Simulation summary

- wurtzite BeO (P6_3mc): AM05 volume per atom 6.9 Å3/atom; vs observed: volume = 6.90 Å³/atom (diffraction)
- MgKSb (P4/nmm): WC volume per atom 31.2 Å3/atom; vs observed: volume = 31.65 Å³/atom (diffraction)
- hexagonal Gd2O3, +1.6% uniaxial strain along [0001]: SevenNet-0+D3(BJ) (machine-learned potential) volume per atom 14.2 Å3/atom; vs observed: unstrained Gd2O3 (Ia-3): volume = 15.80 Å³/atom (293 K, diffraction)
- Cu (Fm-3m): PBE volume per atom 12.0 Å3/atom; vs observed: volume = 11.81 Å³/atom (diffraction)
- TaTiBa2O6 (P4/mmm): r2SCAN volume per atom 13.3 Å3/atom
- SnCaSr (Pnma): PBEsol volume per atom 33.8 Å3/atom; vs observed: volume = 35.12 Å³/atom (diffraction)
- ordered Ge0.875Sn0.125 (Cm): GFN1-xTB (tight binding) volume per atom 25.2 Å3/atom
- PbO (Pmn2_1), -0.75% biaxial strain in the (010) plane: r²SCAN+rVV10 volume per atom 18.5 Å3/atom; vs observed: unstrained PbO (P4/nmm): volume = 19.88 Å³/atom (300 K, diffraction)
- Al2InSc3N6 (C2), -1% uniaxial strain along [001]: PET-OMat-S (machine-learned potential) volume per atom 10.7 Å3/atom
- Sr2CrGeO6 (Fm-3m): r2SCAN volume per atom 11.2 Å3/atom
- HfZr4O10 (R-3m): MACE-MPA-0 (machine-learned potential) volume per atom 11.3 Å3/atom
- rutile WO2 (P42/mnm): PBEsol volume per atom 11.0 Å3/atom; vs observed: WO2 (P21/c): volume = 11.09 Å³/atom (diffraction)
- GaCu3O3 (R32): PBEsol volume per atom 11.4 Å3/atom
- IrTiO4 (P2_1/c), -1% uniaxial strain along [001]: PET-OMat-S (machine-learned potential) volume per atom 10.9 Å3/atom
- NiZr6Te2 (P-62m): MACE-MPA-0 (machine-learned potential) volume per atom 21.0 Å3/atom
- ordered Ta0.25Nb0.75P (C2): r²SCAN+rVV10 volume per atom 15.9 Å3/atom
- Hf3Sr2BaO9 (P-3m1): PET-OMat-S (machine-learned potential) volume per atom 14.4 Å3/atom
- Cd2AsCl (P3m1), +1% biaxial strain in the (0001) plane: PET-OMat-S (machine-learned potential) volume per atom 31.5 Å3/atom
- NbTaO5 (Pm), -0.75% biaxial strain in the (001) plane: MACE-MPA-0 (machine-learned potential) volume per atom 14.2 Å3/atom
- AlB3N3Sb (P3m1): PBE+D3(BJ) volume per atom 9.6 Å3/atom
- WO2F2 (Pmc21), -1% biaxial strain in the (100) plane: LDA volume per atom 17.9 Å3/atom
- sibirskite (CaHBO3), -1% biaxial strain in the (001) plane: MACE-MPA-0 (machine-learned potential) volume per atom 10.9 Å3/atom; vs observed: unstrained CaHBO3 (P21/c): volume = 10.61 Å³/atom (diffraction)
- Ga2PAs (P3m1), P3m1 order with 17% unlike pairs: r2SCAN volume per atom 21.5 Å3/atom
- ZrSrO3 (Amm2): LDA volume per atom 13.8 Å3/atom; vs observed: ZrSrO3 (Pnma): volume = 13.79 Å³/atom (diffraction)